Computed values

compound & symmetry & case & experiment & theory & remark & result \\
\hline
Ti4Pb3SrO12 & Amm2 & Sb_Pb (site 1 of 3), 1 in every 6 substituted & - & r²SCAN & doubtful: the moment doesn't fit the electron count, so bands are partly filled on this k-mesh & net spin magnetic moment per cell 0.778 μ_B; largest local magnetic moment (spin contribution) 0.148 μ_B \\
AlNiRuTi & F-43m & - & - & r²SCAN & - & near-Fermi-level density of states (DOS, window half-width ≈ 0.4 eV) 0.664 states/eV per atom \\
Sc3Cu2Zn3 & P-62m & neutral Zn vacancy, 24-atom cell, from the pure elements & - & r2SCAN+D3(BJ)-ATM & - & formation energy 1.57 eV \\
Y4TaN5 & I4 & - & - & PBEsol & - & minimum optical phonon frequency ω_min at the Γ point (imaginary modes negative) 150.4 cm⁻¹ \\
ordered Cd0.8Hg0.2Se & R3m & - & - & MACE-MPA-0+D3(BJ) (machine-learned potential) & - & heat of formation -0.50 eV/atom \\
Hf4ScN4 & I4/m & - & - & r2SCAN+D3(BJ)-ATM+SOC & doubtful: it includes the strain energy of another functional's geometry & heat of formation -1.80 eV/atom \\
GaTi2N & P63/mmc & Zr_Ti, 1 in every 16 substituted & - & LDA & - & near-Fermi-level density of states (DOS, window half-width ≈ 0.4 eV) 0.439 states/eV per atom \\
oP10-CrB4 (001) surface & - & 4.2 Å thick film & - & BEEF-vdW & doubtful & work function Φ 4.97 eV \\
Nb2Y2C3 & P-1 & neutral Y_Nb, 35 atoms per supercell, pure elements as reference & - & PBEsol & - & formation energy 1.09 eV \\
CrF5 & Pbcm & - & a = 7.829, b = 7.534, c = 5.518 Å (on the paper's own axes) & r2SCAN+rVV10 & - & lattice parameter a 7.482 Å; b lattice parameter 7.499 Å; c 5.498 Å \\
Ta2Mn & I4/mmm & (001) surface, 4.8 Å film & - & HSE03 & - & work function Φ 3.88 eV \\
Pt2MnZr & I4/mmm & - & - & LDA & - & near-Fermi-level density of states (DOS, window half-width ≈ 0.2 eV) 0.749 states/eV per atom; avg. Fermi velocity v_F 3.818 10⁵ m/s; spin polarisation in the vicinity of the Fermi level -51.62 %; largest local magnetic moment (spin contribution) 3.267 μ_B \\
Rb4KF5 & I4/mmm & (100) surface, 5.9 Å film & - & HISS+SOC & - & conduction band minimum below the vacuum level 0.74 eV \\
Ga2Ti3N (001) surface & P4132 & 5.1 Å thick film & - & r²SCAN & - & mean nearest-neighbour distance 2.171 Å; separation of the film's two opposite outermost atomic planes 4.438 Å; closest atom–atom distance 1.876 Å \\
CdInPSe & R3m & (11-20) surface, 10.5 Å film & - & r²SCAN & - & VBM depth below vacuum 5.69 eV \\
SnGa4Mg2GeN8 & Amm2 & - & - & TASK & - & E_onset (α = 10 μm⁻¹) 3.995 eV; 589 nm reflectivity 15.06 %; refractive index at 589 nm 2.267; 589 nm extinction coefficient 0.057; refractive index at 193 nm 2.681; 193 nm extinction coefficient 0.681 \\